Computed values

Y10ZnIn in I4/mmm was studied in HISS, where its density of states N(E) averaged over approximately EF ± 0.4 eV equals 1.117 states/eV per atom. Within PBEsol, NbTi5C6 in P-3m1 ([0001] axis strained uniaxially by -1.5%) is found to have a density of states N(E) averaged over approximately EF ± 0.4 eV of 0.218 states/eV per atom, an E_strain of 3.107 meV per atom and a uniaxial tensile stress (negative in compression) of -6.629 GPa. Within HISS, PtAu2 in P-3m1 is found to have a density of states N(E) averaged over approximately EF ± 0.2 eV of 0.302 states/eV per atom and a mean magnitude of the group velocity on the Fermi surface of 11.10 10⁵ m/s. L12 VPt3 ([111] axis strained uniaxially by +1%) was studied in r²SCAN (remark: doubtful), where its magnetic moment equals 0.33 Bohr magnetons per atom. As measured, unstrained VPt3 (Pm-3m) has a saturation moment per atom of 0.025 μB (4.2 K, high-field magnetization to 150 kOe). Within HISS, Mo4Si2CN in P-3m1 is found to have a density of states N(E) averaged over approximately EF ± 0.2 eV of 0.586 states/eV per atom. Within r²SCAN, MgZn3S2Se2 in Amm2 is found to have a lowest zone-centre optic mode frequency (negative when imaginary) of 60.37 1/cm, a κl,avg (300 K) of 12.57 W/m-K and an orientation-averaged phonon thermal conductivity at 300 K for isotopically pure material of 13.13 W/m-K. Within r²SCAN, In3Al3GaSbAs6 in Cm is found to have a calculated Eg of 0.60 eV. Within LDA, fluorite-type NiSi2 (+3.6% biaxial (111) strain at constant perpendicular cell length) is found to have a density of states N(E) averaged over approximately EF ± 0.2 eV of 0.322 states/eV per atom, a mean magnitude of the group velocity on the Fermi surface of 6.883 10⁵ m/s, a direction-averaged Drude plasma frequency of 5.893 eV, an ωp (basal plane) of 6.018 eV, a c-axis Drude plasma frequency of 5.635 eV and a directionally averaged resistivity–mean free path product of 11.73 10⁻¹⁶ Ω m². In experiments on unstrained NiSi2 (Fm-3m), the plasma energy is 4.6 eV (Drude fit to optical constants). In experiments on unstrained NiSi2 (Fm-3m), the plasma energy is 4.6 eV. Sr2BiTaO6 in R-3 was studied in PBEsol (remark: doubtful), where its electron effective mass m* equals 0.80 m_0. Within PBEsol, ScAlPAs in R3m is found to have a calculated minimum direct band gap of 1.429 eV. Within AM05, BaS3 in P-42_1m is found to have a volume of 24.2 Å³ per atom. In the lab, BaS3 (P21212) shows a volume of 24.16 Å³/atom (diffraction). Bi8PdRh3 in C2/m was studied in PET-MAD-S 1.6 (machine-learned potential), where its volume equals 25.1 Å³ per atom. Within HSEsol, Sc3Zn2Sn in P4/mmm is found to have a calculated Eg of 0.00 eV. LaTaSi3 in P6_3/mmc was studied in r²SCAN, where its E_f equals -0.64 eV/atom. Within PBEsol+SOC, KAlS2 in C2/c is found to have an electron effective mass m* of 0.33 m_0. NaLaTi2O6 in R3 was studied in HSE06, where its calculated minimum direct band gap equals 3.947 eV, its directionally averaged hole effective mass (harmonic mean) equals 2.214 m_0, its VRH shear modulus G equals 59.94 GPa, its E_VRH equals 158.1 GPa, its elastic constant C11 equals 302.6 GPa and its elastic constant C12 equals 121.3 GPa. ScO2 in P-1 ([001] axis strained uniaxially by +3%) was studied in HSE03, where its density of states N(E) averaged over approximately EF ± 0.2 eV equals 0.185 states/eV per atom, its E_strain equals 2.766 meV per atom and its uniaxial tensile stress (negative in compression) equals 2.447 GPa. Sr2AuZn in Amm2 was studied in PBEsol, where its volume equals 29.1 Å³ per atom. Within PBEsol, ZnHgSn2P3Sb in P1 is found to have a volume of 25.6 Å³ per atom. RuIrGeSi in P4mm was studied in LDA, where its density of states N(E) averaged over approximately EF ± 0.2 eV equals 0.481 states/eV per atom and its mean magnitude of the group velocity on the Fermi surface equals 4.900 10⁵ m/s. Within HSE06+D3(BJ), Si3GeTe4I4 in P1 (ε_biax = -2.25% in the (010) plane) is found to have a calculated minimum direct band gap of 1.256 eV, an E_strain of 4.248 meV per atom and an avg. in-plane stress (+ = tension) of -0.991 GPa. CsYBiH in P3m1 was studied in r²SCAN, where its crystallographic density Dx equals 4.623 g/cc, its nearest-neighbor distance averaged over all atoms equals 2.575 Å, its cell parameter a equals 5.078 Å, its c equals 6.945 Å and its average distance from the Y site to its first coordination shell equals 2.061 Å. Within PBEsol, wolframite InTaO4 in P2/c is found to have a VRH shear modulus G of 71.52 GPa, an E_VRH of 189.6 GPa, a Poisson's ratio (Hill) of 0.326, a polycrystalline P-wave velocity of 5.799 km s⁻¹ and a vt (polycrystal) of 2.949 km s⁻¹. Within LDA, Ru2AlSn in P4/mmm (remark: doubtful: it includes the strain energy of another functional's geometry) is found to have a mixing enthalpy with respect to Pm-3m RuAl and Pm-3m RuSn of 6.511 meV per atom.